Calculated properties

| compound | symmetry | case | theory | formation energy [eV atom⁻¹] | measured |
|---|---|---|---|---|---|
| Cd1 Ga2 Se4 | R3, No. 146 | - | r2SCAN+rVV10 | -0.7 | - |
| Ba1 La2 O4 | Fd-3m, No. 227 | - | HSE06 | -3.3 | - |
| S2 Si1 | P42/nmc, No. 137 | - | HSE06+D3 | -0.7 | S2 Si1 (Ibam): formation enthalpy -250 kJ/mol (298 K, thermochemical tables) |
| Ga2 Ir2 Sn1 | P63/mmc, No. 194 | - | r2SCAN | -0.3 | - |
| In9 Li1 S12 Se4 Sn1 | Pmm2, No. 25 | - | r2SCAN+rVV10 | -0.7 | - |
| TiNb2C2 | C2/c | - | r2SCAN | -0.7 | - |
| B1 Ba2 Cl17 Zr6 | I4/m, No. 87 | - | r2SCAN+rVV10 | -2.3 | - |
| NaBa3CaB3N6 | R-3m | - | HSE06 | -1.0 | - |
| B1 Co1 W1 | C2/m, No. 12 | - | r2SCAN | -0.3 | - |
| Ba1 Ge1 La1 O1 Ru1 | P4/nmm, No. 129 | - | r2SCAN | -1.5 | - |
| Mo1 Se1 Ti1 | P4/nmm, No. 129 | - | rev-vdW-DF2 | -0.7 | - |
| zincochromite (ZnCr2O4) | - | - | r2SCAN | -2.3 | formation enthalpy -1548.1 kJ/mol (298 K) |
| Ga16Al15Si2As31 | R3m | - | r2SCANh | -0.5 | - |
| N6 Ti1 W4 | C2221, No. 20 | - | r2SCAN | -0.7 | - |
| O17 Pb12 | P1, No. 1 | - | r2SCAN | -1.1 | - |
| Ir2 Ru1 Zn9 | P63/mmc, No. 194 | - | r2SCAN | -0.2 | - |
| Hg1 In2 P4 Sn1 | P-42m, No. 111 | - | r2SCAN+rVV10 | -0.2 | - |
| Hf12 Mg1 N6 S12 | C2/m, No. 12 | NSP calculation | r2SCAN | -1.8 | - |
| B3 La3 N1 | R3m, No. 160 | - | r2SCAN | -0.7 | - |
| In1 N5 Sc4 | I4/m, No. 87 | - | r2SCAN | -1.7 | - |
| Mn1 Ni2 Sn2 | P-3m1, No. 164 | - | r2SCAN | -0.2 | - |
| Li3B13N14 | Pm | - | r2SCAN+rVV10 | -1.3 | - |
| Ba8 Ca8 Mg7 P16 Si1 | Pm, No. 6 | - | LAK | -1.1 | - |
| Bi4 Pt5 Sc3 | P-43m, No. 215 | - | r2SCAN+rVV10 | -0.7 | - |